compound  space group  case  method  remark  result  measured
tetragonal CdGa2Ti  P4/mmm, No. 123  -  HSE06  -  volume per atom 16.8 A^3/atom  -
tetragonal GeHf2O8Si  I-4m2, No. 119  -  PBEsol  -  median photon energy of the optical transitions 9.286 eV  -
cubic N2Pt  Pa-3, No. 205  -  r2SCAN  -  CBM effective mass 0.57 m_0  -
tetragonal Al3Ir2Mn  P4/mmm, No. 123  ε_biax = -1.2% in the (110) plane  r2SCAN  doubtful  volume per atom 13.3 A^3/atom  -
monoclinic Br2MoO  C2/m, No. 12  -  r²SCAN+rVV10  -  volume per atom 21.4 A^3/atom  -
trigonal Cd2S3Se3Zn4  P3m1, No. 156  -  WC  -  computed bandgap energy 0.57 eV  -
orthorhombic AsLaNNi2  Cmcm, No. 63  applied [001]–[010] shear of +1.5%  r2SCAN  -  R at 589 nm 45.13 %; refractive index at a wavelength of 589 nm 2.396; optical extinction coefficient at a wavelength of 589 nm 2.436; refractive index at a wavelength of 193 nm 2.088; optical extinction coefficient at a wavelength of 193 nm 1.345  -
trigonal S4Se4TiZr3  P3m1, No. 156  uniaxially strained by -1% along [1-100]  mBJ  -  computed bandgap energy 0.66 eV  -
rhombohedral CoOSc2  R-3m, No. 166  -  HSE06  -  computed bandgap energy 0.00 eV  -
hexagonal F3Pu  P63/mmc, No. 194  -  PBE0-1/3  -  computed bandgap energy 6.05 eV  -
tetragonal Be4CsSb3  P4/mmm, No. 123  -  HSE06  doubtful  computed bandgap energy 0.22 eV  -
2H-S2W  P63/mmc, No. 194  applied [1-100]–[0001] shear of +1.2%  LDA+SOC  -  computed minimum direct energy gap 1.656 eV  unstrained S2W (P63/mmc): smallest direct gap = 2.0 eV (300 K, A exciton transition energy, exciton binding not added)
Mn4Ir3PtSn4  P-43m  spins tetrahedral  PBEsol  -  nearest-neighbor distance averaged over all atoms 2.624 angstrom  -
cubic AuCu7  Fm-3m, No. 225  -  MACE-MPA-0 (machine-learned potential)  without LO-TO splitting  highest optical phonon frequency at Γ 239 cm^-1  -
tetragonal O4Pb2Sn  I4/mmm, No. 139  at 3 gigapascals  PBEsol  -  R at 589 nm 27.23 %; refractive index at a wavelength of 589 nm 3.179; optical extinction coefficient at a wavelength of 589 nm 0.087; refractive index at a wavelength of 193 nm 1.980; optical extinction coefficient at a wavelength of 193 nm 1.907  O4Pb2Sn (lead-tin yellow type I, P42/mbc) at ambient pressure: refractive index = 2.29 (at 589 nm)
monoclinic Co2Se3  P21/m, No. 11  uniaxially strained by +1% along [001]  PBEsol  -  density of states within about 0.2 eV of the Fermi energy 0.683 states/eV per atom; elastic strain energy 0.421 meV/atom; uniaxial stress (tension positive) 0.840 GPa  -
LiGaSe2  P-4m2  -  PBEsol  -  second-order elastic constant C33 55.01 GPa; second-order elastic constant C44 15.93 GPa; Poisson's ratio (Voigt–Reuss–Hill average) 0.319; isotropic aggregate VP 3.864 km s⁻¹; polycrystalline transverse sound velocity 1.991 km s⁻¹; θD^el 234.4 K  -
monoclinic Bi4CsTe6  C2/m, No. 12  ε_biax = +1% in the (100) plane  WC  -  computed minimum direct energy gap 0.428 eV  unstrained Bi4CsTe6 (C2/m): band gap = 0.1 eV (powder, 295 K, infrared diffuse reflectance)
K2AcBiSe4  P2/m  -  PET-MAD-S 1.6 (machine-learned potential)  -  bulk modulus B0 32 GPa  -
Fe2CoAlC  P4/mmm  at 3 GPa  r2SCAN  -  density of states within about 0.2 eV of the Fermi energy 0.527 states/eV per atom; spin polarization near EF -38.60 %; largest local magnetic moment (spin contribution) 2.081 μ_B  -
rhombohedral F6MoRa  R-3m, No. 166  ε_biax = +2% in the (11-20) plane  r2SCAN  -  volume per atom 16.1 A^3/atom  -
Si5Ge6C  P3m1  -  r2SCAN  -  R at 589 nm 37.73 %; refractive index at a wavelength of 589 nm 4.145; optical extinction coefficient at a wavelength of 589 nm 0.392; refractive index at a wavelength of 193 nm 1.140; optical extinction coefficient at a wavelength of 193 nm 2.857  -
CaIn2Sb  P4/mmm  at 3 GPa  AM05  doubtful  average electron speed at the Fermi level 7.715 10⁵ m/s  -
rhombohedral FeRh4  R-3m, No. 166  at 4 gigapascals  PBEsol  doubtful  net magnetization 0.51 μB per atom  -
rhombohedral HgSe2Sn4Te3  R3m, No. 160  -  MS1  -  density of states within about 0.2 eV of the Fermi energy 0.172 states/eV per atom  -
orthorhombic Cu5Ni  Cmmm, No. 65  at 5 gigapascals  HISS  -  volume per atom 11.2 A^3/atom  -
trigonal NbSeTe3W  P3m1, No. 156  -  HSE06  -  density of states within about 0.4 eV of the Fermi energy 0.359 states/eV per atom  -
3R-InSe  -  ε_biax = -1.2% in the (10-10) plane  TASK  -  computed bandgap energy 1.56 eV  unstrained InSe (γ, R3m): band gap = 1.29 eV
orthorhombic GaMn3  Pmm2, No. 25  at 4 gigapascals  PBEsol+DMFT  -  largest screened d-shell local moment in the paramagnetic phase 3.306 μ_B; largest equal-time local magnetic moment of any d shell 3.526 μ_B  -
monoclinic HfS3Se3Zr2  Cm, No. 8  ε_biax = +1.6% in the (001) plane  r²SCAN+rVV10  -  hole eff. mass (directional harmonic avg.) 0.725 m_0  -
tetragonal Ca4O10Sn3  I4/mmm, No. 139  -  r2SCAN  -  formation enthalpy -2.47 eV/atom  -
rhombohedral AgO3Y  R-3c, No. 167  -  MS-B86bl  -  formation enthalpy -1.54 eV/atom  -